Crystal  Space group  System  Functional  Remark  Result  experiment
MoW2S5Te  P3m1  -  r2SCAN+D3(BJ)  -  E_f -0.8 eV atom⁻¹  -
β-MoMgO4  C2/m  -  HSE06  -  theoretical minimum direct band gap 5.402 eV  optical gap = 4.97 eV (the energy at which the edge's Urbach tails converge, from 100 to 500 K, by optical absorption, on a single crystal)
BiInAu3Ni  P3m1  -  r2SCAN  -  volume 20 Å^3/atom  -
WSi  P213  -  r2SCAN  -  volume 14 Å^3/atom  -
CsPo  P63/mmc  -  HSE06  doubtful: it includes the strain energy of another functional's geometry  E_f -0.9 eV atom⁻¹  -
ZnBa3As2O  P4/mmm  -  r2SCAN  -  E_f -1.4 eV atom⁻¹  -
η-Sn4Au  Ccce  +3% strain applied along the [010] axis  WC  -  electronic DOS in a window of about ±0.2 eV centered on the Fermi energy 0.460 states/eV per atom  -
PtRu2W  Amm2  (001) in-plane biaxial strain of -2%  PBEsol  -  electronic DOS in a window of about ±0.2 eV centered on the Fermi energy 0.747 states/eV per atom; ΔE vs. the undeformed cell 18.93 meV/atom; average in-plane normal stress (+ tensile, − compressive) -10.94 GPa  -
Au2Cu3  R-3m  on the lattice of Au2Ag3  r2SCAN  -  electronic DOS in a window of about ±0.2 eV centered on the Fermi energy 0.311 states/eV per atom  -
CuAg9  C2/m  at 16 GPa  r2SCAN  -  maximum distance from Cu to its first-shell neighbors 2.811 angstrom; change in cell volume -10.37 %  -
NiCoFe2Ge8  Immm  -  PBEsol  -  volume 16 Å^3/atom  -
ZnNi2  Immm  -  HSE06  doubtful: a missing or small moment may come from starting with too little spin, or none  E_f 0.0 eV atom⁻¹  -
Sn2Ge3C  P3m1  -  PBEsol  -  incompressibility 69 GPa  -
H3Se2  P1  at 1 GPa  B3LYP  -  theoretical band gap 3.8 eV  -
CI3F3Ge  C2/m  -  r2SCAN+D3(BJ)  -  reciprocal of the direction-averaged inverse hole effective mass 2.390 m_0  -
ordered Ge1.5Si1.5N4  C2  in the unit cell of Sn3Si3N8  PBEsol  -  electron effective mass m* 0.23 m_0  -
CrLi2NaO4  I-42m  at 7.5 GPa  HSE06  -  magnetic moment 0.1 μB/atom  -
Pd2PTe3  P-3m1  -  r2SCAN  -  electronic DOS in a window of about ±0.4 eV centered on the Fermi energy 0.417 states/eV per atom  -
Al2GaLa2Sb  P-6m2  -  TM  -  volume 25 Å^3/atom  -
Hf3S4SeTe  P3m1  (0001) in-plane biaxial strain of -0.8%  rev-vdW-DF2  -  volume 23 Å^3/atom  -
CeYNi2Bi2  P-4m2  -  PBEsol  -  volume 22 Å^3/atom  -
CdTlF3 fluoroperovskite  Pm-3m  -  PBEsol  -  theoretical minimum direct band gap 4.125 eV  -
LaYSbBi  R3m  -  HSE06  -  incompressibility 57 GPa  -
AuK4H3  Fmmm  -  SevenNet-0 (machine-learned potential)  -  G_VRH 5.91 GPa; E_VRH 15.36 GPa; νH 0.300; polycrystalline longitudinal sound velocity 2.755 km s⁻¹; isotropic aggregate VS 1.472 km s⁻¹; θD from the mean sound velocity 162.9 K  -
AgRb5As2  R-3m  -  PBEsol  -  theoretical band gap 0.5 eV  -
Ni2Zr3HfGe2Si2  Cm  -  PBEsol  doubtful: the average over energy may be far from the value at the Fermi level itself, and can even change the other way  electronic DOS in a window of about ±0.2 eV centered on the Fermi energy 0.574 states/eV per atom  -
Ca2GeS4  P21/m  +1.2% strain applied along the [001] axis  HSE06  -  volume 23 Å^3/atom  -
Co2RuTa  I4/mmm  (001) in-plane biaxial strain of +1.6%  r2SCAN  -  unit-cell parameter a 3.766 angstrom; c-axis length 7.306 angstrom; mass density 12.82 g cm⁻³; average nearest-neighbor distance ⟨dNN⟩ 2.623 angstrom; d_min(Ru–first shell) 2.623 angstrom; maximum distance from Ru to its first-shell neighbors 2.663 angstrom  -
RhIrMnV  Pmmm  -  optB88-vdW  doubtful  electronic DOS in a window of about ±0.2 eV centered on the Fermi energy 0.837 states/eV per atom; average band velocity magnitude at EF 4.231 10⁵ m/s; spin polarization near the Fermi level -31.69 %; maximum local spin moment 2.095 Bohr magnetons  -
YMnOTe2  C2/m  -  PET-OMat-S (machine-learned potential)  -  incompressibility 53 GPa  -
SnPbMg2Se2Te2  P3m1  -1% biaxial strain in the (0001) plane  PET-OMAD-S (machine-learned potential)  -  ΔE vs. the undeformed cell 1.223 meV/atom; average in-plane normal stress (+ tensile, − compressive) -0.631 GPa  -
AgCuTiF8  P3m1  at 4 GPa  r2SCAN  -  spin polarization near the Fermi level -56.88 %  -